DFT results

With DFT-LDA, we obtain for α-platinum(IV) oxide (space group No. 164) (+1.2% biaxial strain in the (0001) plane) an E_strain of 4.601 meV atom⁻¹ and an avg. in-plane stress (+ = tension) of 5.720 GPa.
When Se (P3121) is measured, the bulk modulus is 9.1 GPa (hexagonal, 298 K). Calculations on trigonal Se (space group P3121) with optB88-vdW (remark: doubtful: it relaxed to a cell whose proportions differ from the given one's by over 8%) yield a bulk elastic modulus of 23 GPa.
As measured, GaAs (F-43m) has a shear modulus of 46.6 GPa, a Young's modulus of 124 GPa, a C11 of 119 GPa (cubic, 298 K), a C12 of 53.4 GPa (300 K) and a C44 of 59.4 GPa (at room temperature, on a single crystal). Calculations on gallium(III) arsenide with DFT-LDA yield a Hill shear modulus of 45.93 GPa, an E_VRH of 114.3 GPa, a C11 of 117.0 GPa, a C12 of 53.25 GPa and a C44 of 58.65 GPa.
Calculations on orthorhombic ordered W0.25Mo0.75S2 (space group No. 25) with PET-OMat-S (machine-learned potential) (remark: doubtful: it includes the strain energy of another functional's geometry) yield a formation enthalpy of -0.86 eV per atom.
With PET-MAD-S 1.6 (machine-learned potential), we obtain for monoclinic Ga2B2N3P (space group No. 8) a formation enthalpy of -0.47 eV per atom.
Experimentally, Si3N4 (amorphous) has an electron mass of 0.5 m_e (film, approximate value). With GGA-PBE, we obtain for willemite-II Si3N4 (space group I-43d) (+3.38% shear strain between [001] and [110]) an electron effective mass m* of 0.79 m_e.
Calculations on orthorhombic IrPtSi2 (iridium platinum silicide) (space group No. 31) with PET-OMAD-S (machine-learned potential) (remark: without LO-TO splitting) yield a highest Γ-point phonon frequency of 439 cm-1.
With r2SCAN+D3(BJ), we obtain for hexagonal GeTiO4 (space group No. 186) a lowest optical phonon frequency at Γ (imaginary shown as negative) of -65.70 cm-1, an orientationally averaged electronic relative permittivity ε_r,∞ of 2.513, a directionally averaged long-wavelength refractive index of 1.585 and an extraordinary minus ordinary refractive index of 0.003.